DFT results

Formula	Symmetry	Case	lab value	Method	Remark	Highest zone-center phonon frequency [cm-1]
InGaSe2	R3m	+3% biaxial strain in the (0001) plane, other dimensions held	-	PBE+D3(BJ)	without LO-TO splitting	249
wurtzite indium(III) nitride	-	-	InN (F-43m): highest zone-centre phonon = 457 cm⁻¹ (film, Raman scattering)	PET-OMAD-S (machine-learned potential)	without LO-TO splitting	554
trigonal selenium	P3<sub>2</sub>21, no. 154	+0.8% biaxial strain parallel to (0001)	unstrained Se (chain-structured selenium, P3121): highest zone-centre phonon = 236 cm⁻¹ (powder, Raman spectroscopy)	PET-MAD-S 1.6+D3(BJ) (machine-learned potential)	doubtful: it relaxed to a cell whose proportions differ from the given one's by over 8%; without LO-TO splitting	222
HfSnO<sub>4</sub>	Cmmm, no. 65	with the lattice vectors of SnGeO<sub>4</sub>	-	DFT-PBE	without LO-TO splitting	904
orthorhombic ruthenium diboride	-	-2.4% strain along [100], no Poisson relaxation	-	DFT-PBEsol	without LO-TO splitting	870
ScYBN<sub>3</sub>	Imm2, no. 44	-	-	PET-OMat-S (machine-learned potential)	without LO-TO splitting	680
AlGa<sub>3</sub>As<sub>3</sub>Sb	Cm, no. 8	-	-	MACE-MPA-0 (machine-learned potential)	without LO-TO splitting	318
Pt<sub>2</sub>NBr	P-4m2, no. 115	-	-	PET-OMAD-S (machine-learned potential)	without LO-TO splitting	717
Sr2ZrIrO6	P4/mmm	-	-	SevenNet-0 (machine-learned potential)	without LO-TO splitting	727
ordered Sn<sub>0.2</sub>Si<sub>0.8</sub>C	P3m1, no. 156	-0.8% biaxial strain parallel to (0001)	-	PET-OMAD-S (machine-learned potential)	without LO-TO splitting	907
AgTi	Pm-3m, no. 221	with the lattice vectors of LuAg	-	DFT-PBE	without LO-TO splitting	96
hexagonal yttria	P-3m1, no. 164	-2% biaxial strain parallel to (10-10)	unstrained Y2O3 (Ia-3): highest zone-centre phonon = 592 cm⁻¹ (powder, Raman)	DFT-PBEsol	without LO-TO splitting	516
ordered GaTe<sub>0.5</sub>Se<sub>0.5</sub>	P-6m2, no. 187	-	-	PET-OMat-S+D3(BJ) (machine-learned potential)	without LO-TO splitting	287
strontium aluminum niobate (Sr<sub>2</sub>AlNbO<sub>6</sub>)	P4/mmm, no. 123	-	-	SevenNet-0 (machine-learned potential)	without LO-TO splitting	726
AlInSc<sub>6</sub>N<sub>8</sub>	P-42m, no. 111	-	-	PET-OMAD-S (machine-learned potential)	without LO-TO splitting	671
rutile TiO2	P42/mnm	-1.5% biaxial strain in the (001) plane	unstrained TiO2 (rutile, P42/mnm): highest zone-centre phonon = 826 cm⁻¹ (B2g, highest Raman-active mode)	DFT-PBE	without LO-TO splitting	796
CdHgSeTe	R3m	-	-	PBE+D3	without LO-TO splitting	161
calcium phosphide (Ca<sub>3</sub>P<sub>2</sub>)	P-3m1, no. 164	uniaxially strained by +1% along [11-20]	-	DFT-PBEsol	without LO-TO splitting	272
ordered Ge<sub>0.5</sub>Si<sub>0.5</sub>O<sub>2</sub>	Cmmm, no. 65	with the lattice vectors of SnSiO<sub>4</sub>	-	MACE-MPA-0 (machine-learned potential)	without LO-TO splitting	721
RuMoV<sub>2</sub>	Fm-3m, no. 225	-	-	DFT-PBEsol	without LO-TO splitting	250
Al<sub>2</sub>Ga<sub>4</sub>P<sub>3</sub>Sb<sub>3</sub>	P-4m2, no. 115	-	-	SevenNet-0 (machine-learned potential)	without LO-TO splitting	362
YLiTe<sub>2</sub>	R3m, no. 160	-	-	PET-OMat-S (machine-learned potential)	without LO-TO splitting	261
zinc-blende boron phosphide	F-43m, no. 216	-4.5% (111) biaxial strain, out-of-plane dimension fixed	unstrained BP (zinc blende, F-43m): highest zone-centre phonon = 794 cm⁻¹ (300 K, Raman scattering)	DFT-PBEsol	without LO-TO splitting	897
trigonal tellurium	-	-1.5% biaxial strain parallel to (0001)	unstrained Te (hexagonal (trigonal) tellurium, P3121): highest zone-centre phonon = 141.1 cm⁻¹ (Raman)	PBEsol+D3	without LO-TO splitting	116